DFT-PBEsol predicts that β-quartz germanium(IV) oxide has a volume of 16.4 Å³/atom. Experiment gives GeO2 (P42/mnm) a volume of 9.23 Å³/atom (diffraction).

BLYP predicts that Mg14AlSb in P-6m2, hexagonal (-3.6% biaxial strain parallel to (10-10), zero out-of-plane strain) has an average in-plane stress (tensile positive) of -3.660 GPa.

DFT-PBE predicts that Zn2ZrTiO6 in R3, rhombohedral has a directional harmonic mean hole mass ⟨1/m_h*⟩⁻¹ of 1.661 m_e.

PW91 gives SrFeO2 in P4/mmm, tetragonal a magnetic moment of 1.00 μ_B/atom.

DFT-PBEsol predicts that SiGe9 in Imm2, orthorhombic ((100) biaxial strain, ε = -1%) has a volume of 22.3 Å³/atom.

DFT-PBEsol predicts that Hf2Rh in I4/mcm has a volume of 19.0 Å³/atom.

DFT-PBEsol gives HfTa3O8 in R-3, rhombohedral (at 1.5 gigapascals) an electronic DOS in a window of about ±0.4 eV centered on the Fermi energy of 0.640 states/eV per atom.

DFT (LDA) gives NbWSe4 in P-6m2, hexagonal an electronic DOS in a window of about ±0.2 eV centered on the Fermi energy of 0.471 states/eV per atom.

PET-OMat-S (machine-learned potential) gives Sn2GeSi in P-4m2 (-1.5% biaxial strain in the (001) plane) a volume of 28.5 Å³/atom.

MACE-MPA-0 (machine-learned potential) predicts that LiMgPtSn in F-43m, cubic has a formation enthalpy of -0.67 eV per atom.

DFT-PBEsol gives LaIrP in I41md a volume of 20.1 Å³/atom.

DFT-PBEsol predicts that wurtzite zinc monoxide in P63mc, hexagonal (+1% [11-20] uniaxial strain, lateral dimensions fixed) has a strain energy per atom of 0.636 meV/atom and a tension-positive uniaxial stress of 2.015 GPa.